DFT results

BaIn₃Bi [I4mm, no. 107] by GGA-PBEsol (remark: without LO-TO splitting) => highest Γ-point phonon frequency 135 cm^-1
Ge₂SbS₃ [P1̄, no. 2], neutral Ge monovacancy (3-fold site), supercell of 36 atoms by HISS => average DOS within approximately ±0.4 eV of the Fermi level 0.150 states/eV per atom
YNi4GaAl2 [R-3m], (11-20) surface, 4.0 Å film by HSE => average DOS within approximately ±0.2 eV of the Fermi level 0.546 states/eV per atom
GeS₂ [P4₂/nmc, no. 137], Fe incorporated on the Ge sublattice, 1 out of 8 by r2SCAN+D3(BJ) (remark: doubtful: the moment doesn't fit the electron count, so bands are partly filled on this k-mesh) => total magnetic moment per cell 4.222 μB, largest single-site spin moment (m_max) 3.457 μB
BaScAuS3 [Cmcm] by PET-MAD-S 1.6 (machine-learned potential) => Hill shear modulus 31.06 GPa, Hill-averaged Young's modulus 78.62 GPa, Poisson's ratio (Voigt–Reuss–Hill average) 0.266, polycrystalline longitudinal elastic wave velocity vl 4.101 km s⁻¹, speed of sound (shear waves, polycrystal) 2.317 km s⁻¹, ΘD (elastic) 270.8 K
Zn3SSeTe [Imm2], (100) surface, 8.1 Å film by r²SCAN => mean nearest-neighbour (NN) spacing 2.386 Å, z_max − z_min of the slab's atomic positions 6.521 Å, separation of the closest pair of atoms 2.282 Å
BeZnS₂, film with its surfaces parallel to the (010) planes, ~7 Å thick ({110} of the parent cubic lattice) by vdW-DF3-opt2 => theoretical band gap Eg 3.06 eV
BaSr₃Pd [I4mm, no. 107] by BLYP => average DOS within approximately ±0.2 eV of the Fermi level 0.689 states/eV per atom
CaCu₄Zn₄ [I4/m, no. 87] by HSE03 => theoretical band gap Eg 0.00 eV
Mg₅PdIn₂ [I4/mmm, no. 139] by HSE (remark: doubtful: it includes the strain energy of another functional's geometry) => E_form -0.24 eV/atom
LaMnAl₃ [R3̄m, no. 166], Mg incorporated on the Mn sublattice, 1 out of 7 by r²SCAN => substitutional energy 2.70 eV
InAl2P2As [Cm], neutral As-on-P antisite (next to 3 Al and 1 In), 36-atom cell by sX-LDA => theoretical widest DOS gap near the Fermi level EF 1.820 eV, theoretical HOMO-LUMO energy gap ΔEHL 1.820 eV
Cs₂BeO₂ [C2/m, no. 12], neutral H interstitial defect, supercell of 30 atoms by HSE (remark: doubtful: the moment doesn't fit the electron count, so bands are partly filled on this k-mesh) => theoretical widest DOS gap near the Fermi level EF 3.223 eV, theoretical HOMO-LUMO energy gap ΔEHL 0.000 eV, total magnetic moment per cell 0.750 μB, largest single-site spin moment (m_max) 0.036 μB
Ti₂Si₃ [Fmmm, no. 69], neutral Si monovacancy (site 1 of 2), supercell of 30 atoms by HSEsol => average DOS within approximately ±0.4 eV of the Fermi level 0.386 states/eV per atom
spinel Mg₂SiO₄, Mo incorporated on the Mg sublattice, 1 out of 16 by HSE => lattice parameter a 8.095 Å, ⟨d⟩ from the doped site to its 6 NNs 2.148 Å, relative change in volume per atom 1.323 %
Zr₂GaC(112̄0) slab [R3̄m, no. 166], 9.9 Å thick layer by DFT-LDA => theoretical band gap Eg 0.00 eV
Na₂Li₂SrP₂ [R3̄m, no. 166] by rev-vdW-DF2 (remark: doubtful: it includes the strain energy of another functional's geometry) => E_form -0.73 eV/atom
Rb₂CdSbH [P2₁/m, no. 11] by PET-OMat-S (machine-learned potential) => lowest Γ-point phonon frequency excluding acoustic modes (imaginary reported as negative) 27.95 cm^-1
Pb₂TeSe [Pmmm, no. 47] by GAM => E_form -0.37 eV/atom
GdNiZn [P31m, no. 157], Ag incorporated on the Ni sublattice (9-fold site), 1 out of 9 by HSE => average DOS within approximately ±0.4 eV of the Fermi level 0.528 states/eV per atom, spin polarisation in the vicinity of the Fermi level 7.87 %, total magnetic moment per cell 66.94 μB, largest single-site spin moment (m_max) 7.182 μB
TiNb₂CN₂(1 1 0) slab [I4/mmm, no. 139], 8.7 Å thick layer by rev-vdW-DF2 => average DOS within approximately ±0.2 eV of the Fermi level 0.415 states/eV per atom
BaBiO₃ [P1̄, no. 2] by GGA-PBEsol => average volume per atom 16.4 Å³/atom; vs measured: BaBiO3 (C2/m): volume = 16.42 Å³/atom (diffraction)
ZrPt6Zn5 [Cmmm] by GGA-PBEsol (remark: without LO-TO splitting) => highest Γ-point phonon frequency 231 cm^-1
CoPdCuSn [P3m1, no. 156] by GGA-PBEsol => average DOS within approximately ±0.2 eV of the Fermi level 0.787 states/eV per atom, mean Fermi speed 1.461 10⁵ m/s, elastic constant C11 140.1 GPa, elastic constant C12 134.6 GPa, elastic constant C13 99.78 GPa, elastic constant C33 188.9 GPa